Simulation summary

When AlN3ScY (#44) (+3.6% (001) biaxial strain) is calculated with PBEsol, the atomic volume is 12.1 Å³/atom.
We ran BLYP+D3 on InGaP2 (P3m1) and found that its atomic volume is 24.3 Å³/atom.
When Cr6RuIrN2 (P4/mmm) is calculated with SevenNet-l3i5 (machine-learned potential), the atomic volume is 11.2 Å³/atom.
When Mo3N4Zr (#65) is calculated with PET-OMat-S (machine-learned potential), the atomic volume is 10.6 Å³/atom.
When zinc-blende gallium monoarsenide is calculated with MS2, the atomic volume is 23.0 Å³/atom. In the lab, it shows a volume of 22.59 Å³/atom (diffraction).
We ran PBE+D3(BJ) on ZnTe (F-43m) (-0.8% biaxial strain in the (001) plane) and found that its atomic volume is 28.0 Å³/atom. When unstrained ZnTe (F-43m) is measured, the volume is 28.08 Å³/atom (diffraction).
We ran PBE on AlCuSb2Zn (#47) and found that its atomic volume is 21.9 Å³/atom.
We ran SevenNet-0 (machine-learned potential) on Ba3O9Sn2Zr (#65) (-0.75% (001) biaxial strain) and found that its atomic volume is 14.8 Å³/atom.
We ran rigid-ion Morse (force field) on Ba2O6SnTi (#123) (+1.2% (001) biaxial strain) and found that its atomic volume is 13.6 Å³/atom.
We ran PET-MAD-S 1.6 (machine-learned potential) on N5Ti3V2 (#166) (20 GPa) and found that its atomic volume is 8.6 Å³/atom.
We ran PBEsol on GeSc2Te4 (#119) (3 GPa) and found that its atomic volume is 26.6 Å³/atom.
We ran PBE on AgAl2SbSn2 (#187) and found that its atomic volume is 23.1 Å³/atom.
We ran PBEsol on ScInGaN3 (P3m1) and found that its atomic volume is 11.1 Å³/atom.
We ran PBE on NiAl (P213) and found that its atomic volume is 12.4 Å³/atom. In the lab, NiAl (Pm-3m) shows a volume of 11.96 Å³/atom (diffraction).
We ran vdW-DF-cx on trigonal Se (P3221) (-1.6% biaxial strain in the (10-10) plane) and found that its atomic volume is 24.0 Å³/atom. Experiment gives unstrained Se (P3121) a volume of 27.26 Å³/atom (diffraction).
We ran CHGNet 0.3.0 (machine-learned potential) on ordered Mg0.5Zn0.5Cu3 (#123) (-0.8% (110) biaxial strain) and found that its atomic volume is 12.8 Å³/atom.
We ran PET-OMAD-S (machine-learned potential) on ordered Mg0.5Zn0.5Te (#115) (+1.6% (110) biaxial strain) and found that its atomic volume is 30.9 Å³/atom.
When anatase-type tin(IV) oxide (-3% uniaxial deformation along [110]) is calculated with PET-OMat-S (machine-learned potential), the atomic volume is 14.1 Å³/atom. Experimentally, unstrained SnO2 (P42/mnm) has a volume of 11.92 Å³/atom (diffraction).
We ran PET-MAD-S 1.6 (machine-learned potential) on AlBiCo2 (#4) (-1% uniaxial deformation along [010]) and found that its atomic volume is 14.7 Å³/atom.
When Ba2SrHfTi2O9 (Cmmm) (-2% biaxial strain in the (001) plane) is calculated with PBE, the atomic volume is 13.0 Å³/atom.
We ran PBE+D3(BJ) on W2Se3Te (P3m1) and found that its atomic volume is 20.8 Å³/atom.
We ran LDA on B1 cadmium(II) telluride and found that its atomic volume is 26.3 Å³/atom. As measured, CdTe (F-43m) has a volume of 34.01 Å³/atom (diffraction).
When ordered Ge0.375Si0.625 (#8) (+0.75% uniaxial deformation along [100]) is calculated with PET-OMat-S (machine-learned potential), the atomic volume is 21.6 Å³/atom.
We ran LDA on GeNiPdSi (#26) (-2.4% uniaxial deformation along [100]) and found that its atomic volume is 13.5 Å³/atom.
When Cs2NaAlCl6 (Fm-3m) is calculated with LAK, the atomic volume is 26.9 Å³/atom.
When ZrN (P63/mmc) is calculated with SevenNet-l3i5 (machine-learned potential), the atomic volume is 12.8 Å³/atom. In experiments on ZrN (Fm-3m), the volume is 11.99 Å³/atom (diffraction).
When Ni2PdSi3 (#99) (-1% uniaxial deformation along [100]) is calculated with LDA, the atomic volume is 12.1 Å³/atom.
We ran PBEsol on Y2SSe2 (P-6m2) and found that its atomic volume is 29.0 Å³/atom.
When Cu4S2SeTe (#156) is calculated with PET-MAD-S 1.6 (machine-learned potential), the atomic volume is 19.6 Å³/atom.
We ran AM05 on AlTh (#63) and found that its atomic volume is 25.9 Å³/atom.
We ran PBEsol on As3B2In (#156) and found that its atomic volume is 17.7 Å³/atom.
When copper (#63) is calculated with EAM (force field), the atomic volume is 12.4 Å³/atom. In the lab, Cu (Fm-3m) shows a volume of 11.81 Å³/atom (diffraction).